DFT results

Formula	Space group	System	Functional	Remark	Result	expt.
RuP4	P21/c	-	r²SCAN	-	volume 16 Å³/atom	RuP4 (P-1): volume = 15.44 Å³/atom (diffraction)
Mg2In2Se4S	P-3m1	-	HSEsol	-	volume 25 Å³/atom	-
La2ZnRhO6	P21/c	(111) surface	r²SCAN	-	surface energy 1.3 J/m2	-
Ga2AlN3 (gallium aluminum nitride)	Cmc21, No. 36	temperature: 300, grain: 20	Boltzmann equation in PBEsol	-	mean lattice thermal conductivity at 300 K by the Boltzmann equation in PBEsol 111.75 W/(m K); lattice thermal conductivity in its worst direction at 300 K by the Boltzmann equation in PBEsol 105.48 W/(m K); ratio of the best direction's lattice thermal conductivity to the worst's at 300 K by the Boltzmann equation in PBEsol 1.11; mean width of the phonons, as a share of their frequency, at 300 K by the Boltzmann equation in PBEsol 0.35 %; share of the lattice thermal conductivity that is tunnelling between modes at 300 K by the Boltzmann equation in PBEsol 0.11 %; mean lattice thermal conductivity in grains of 20 nm at 300 K by the Boltzmann equation in PBEsol 9.73 W/(m K)	-
Ba4TiNb9O18 (barium titanium niobium oxide)	P4/mmm, No. 123	-	r²SCAN	-	spin polarisation of the current, negative for the minority spin 0.00 %; lowest plasma frequency of any direction 1.06 eV; highest plasma frequency of any direction 3.21 eV; resistivity times mean free path 34.6 10⁻¹⁶ Ω m²; resistivity times mean free path, along the best axis 24.7 10⁻¹⁶ Ω m²; resistivity times mean free path, along the worst axis 176.9 10⁻¹⁶ Ω m²	-
Mg2Pd5Sn	Pbam	(100) surface	r²SCAN	-	work function 4.2 eV	-
SrMg5Si2	Immm	-	r²SCAN	-	resistivity at 300 K of a square wire 8 nm wide in r2SCAN, with any correction for spin-orbit coupling 73.2 μΩ cm; Drude lifetime of the electrons at 300 K in r2SCAN, with any correction for spin-orbit coupling 16.4 fs; phonon-limited resistivity at 77 K by Ziman's formula 5.63 μΩ cm; plasma energy in r2SCAN, with any correction for spin-orbit coupling 2.51 eV; rise of the phonon-limited resistivity with temperature at 300 K in r2SCAN, with any correction for spin-orbit coupling 0.381 % per K; ratio of the highest to the lowest resistivity by direction in r2SCAN, with any correction for spin-orbit coupling 1.50	-
AgRhTe4 (silver rhodium telluride)	P21/c, No. 14	-	r²SCAN	-	bulk modulus 67 GPa	-
Zr3SnO8 (zirconium tin oxide)	I-42m, No. 121	-	r²SCAN	with a line 83% as strong at 415 cm⁻¹	strongest infrared line 521 cm⁻¹	-
Cs2IrOCl5	Cmcm, No. 63	-	LDA	-	reflectance at 58.4 nm by TDDFT 10.3 %; reflectance at 30.4 nm by TDDFT 0.43 %; depth of absorption at 58.4 nm by TDDFT 10.1 nm; depth of absorption at 30.4 nm by TDDFT 68.7 nm	-
MgZn3Se4 (magnesium zinc selenide)	I-42m, No. 121	-	r²SCAN, Reuss's bound at 300 K	-	Reuss bulk modulus at 300 K by r2SCAN 59.0 GPa	-
Sc2AsTe	R-3m	-	r²SCAN, from the optical spectrum	-	plasma energy of the free electrons 3.74 eV	-
Ga2MoO6 (gallium molybdenum oxide)	P42/mnm, No. 136	-	HSE06	-	formation energy -1.8 eV/atom	-
BaSr3O4 (barium strontium oxide)	Pm-3m, No. 221	-	r²SCAN	-	magnetic moment 0.0 μB/atom	-
Sc2CuSe (scandium copper selenide)	Pnma, No. 62	temperature: 300	Boltzmann equation in PET-MAD, on a structure that the potential relaxed and DFT didn't	-	mean lattice thermal conductivity at 300 K by the Boltzmann equation in a learned potential 4.73 W/(m K); lattice thermal conductivity in its best direction at 300 K by the Boltzmann equation in a learned potential 5.66 W/(m K); lattice thermal conductivity in its worst direction at 300 K by the Boltzmann equation in a learned potential 3.47 W/(m K); ratio of the best direction's lattice thermal conductivity to the worst's at 300 K by the Boltzmann equation in a learned potential 1.63; mean lattice thermal conductivity with one isotope of each element at 300 K by the Boltzmann equation in a learned potential 4.80 W/(m K); mean width of the phonons, as a share of their frequency, at 300 K by the Boltzmann equation in a learned potential 1.06 %	-
Pd-Pt compound Pd4Pt5	I4/mmm, No. 139	-	r²SCAN+rVV10	-	density 17.33 g/cm³; energy above competing phases 16 meV/atom; cohesive energy 5.40 eV/atom; states at Fermi level 1.70 per eV per atom	-
chalcopyrite MgSnAs2	-	-	HISS	-	computed band gap by HISS 1.58 eV; computed excess of the least direct gap over the band gap by HISS 0.00 eV	-
Si2TeS	Pm, No. 6	(10-2) slab	r²SCAN+rVV10	-	surface energy 0.3 J/m2	-
ScInN2 (scandium indium nitride)	Pna21, No. 33	-	r²SCAN	-	magnetic moment 0.0 μB/atom	-
InGeAs	Imm2	-	r²SCAN+rVV10	-	magnetic moment 0.0 μB/atom	-
Ge5Te6	C2/c, No. 15	nonmagnetic calculation	r²SCAN	-	density 5.34 g/cm³; cohesive energy 3.01 eV/atom	-
Hg2SeS	P3221, No. 154	-	r²SCAN	-	shear modulus 11 GPa; Young's modulus 26 GPa	-
barium copper tin selenide	Ama2, No. 40	-	an optimally tuned hybrid (PBE-based, with a spin-orbit correction)	-	computed excess of the least direct gap over the band gap, by the optimally tuned hybrid 0.00 eV	-
hafnium zirconate	P-1, No. 2	-	HSE06	-	computed band gap 5.4 eV	-
Pt-In compound Pt2In3	P-3m1, No. 164	wavelength: 633, thickness: 10	r²SCAN+rVV10, from the optical spectrum	-	plasma energy of the free electrons 5.45 eV	-
Sr2CdP2 (strontium cadmium phosphide)	Cmc21, No. 36	(021) slab	r²SCAN	may be polar	surface energy 0.8 J/m2	-
icosahedral boron arsenide (B6As)	-	-	r²SCAN	-	magnetic moment 0.0 μB/atom	-
OsSbTe	P21/c	-	r²SCAN+rVV10	-	lattice thermal conductivity along a at 300 K by the Boltzmann equation in r2SCAN 22.43 W/(m K); lattice thermal conductivity along b at 300 K by the Boltzmann equation in r2SCAN 21.98 W/(m K); lattice thermal conductivity along c at 300 K by the Boltzmann equation in r2SCAN 22.52 W/(m K); free path beyond which half of the heat is carried at 300 K by the Boltzmann equation in r2SCAN 90.2 nm; mean lattice thermal conductivity with one isotope of each element at 300 K by the Boltzmann equation in r2SCAN 23.34 W/(m K); share of the heat-carrying phonons' scattering that is by four-phonon collisions at 300 K by the Boltzmann equation in r2SCAN 3.3 %	-
Sc-Zr-Ag compound Sc2ZrAg	Fm-3m, No. 225	-	G0W0@r²SCAN	-	lifetime of electrons at 2 eV by G0W0 3.12 fs; inelastic mean free path of electrons at 2 eV by G0W0 0.8 nm; inelastic mean free path of electrons at 5 eV by G0W0 0.4 nm; lifetime of holes at 2 eV by G0W0 2.1 fs; inelastic mean free path of holes at 2 eV by G0W0 0.8 nm	-
MgAl2GeN4	Pmn21, No. 31	-	r²SCAN+rVV10	-	density 3.91 g/cm³; energy above competing phases 5 meV/atom; cohesive energy 5.30 eV/atom	-
X2 phase yttrium oxyorthosilicate	-	-	an optimally tuned hybrid (PBE-based, with a spin-orbit correction)	-	computed excess of the least direct gap over the band gap, by the optimally tuned hybrid 0.00 eV	-
Fe-Ir compound FeIr2	Immm, No. 71	-	r²SCAN	-	formation energy 0.0 eV/atom	-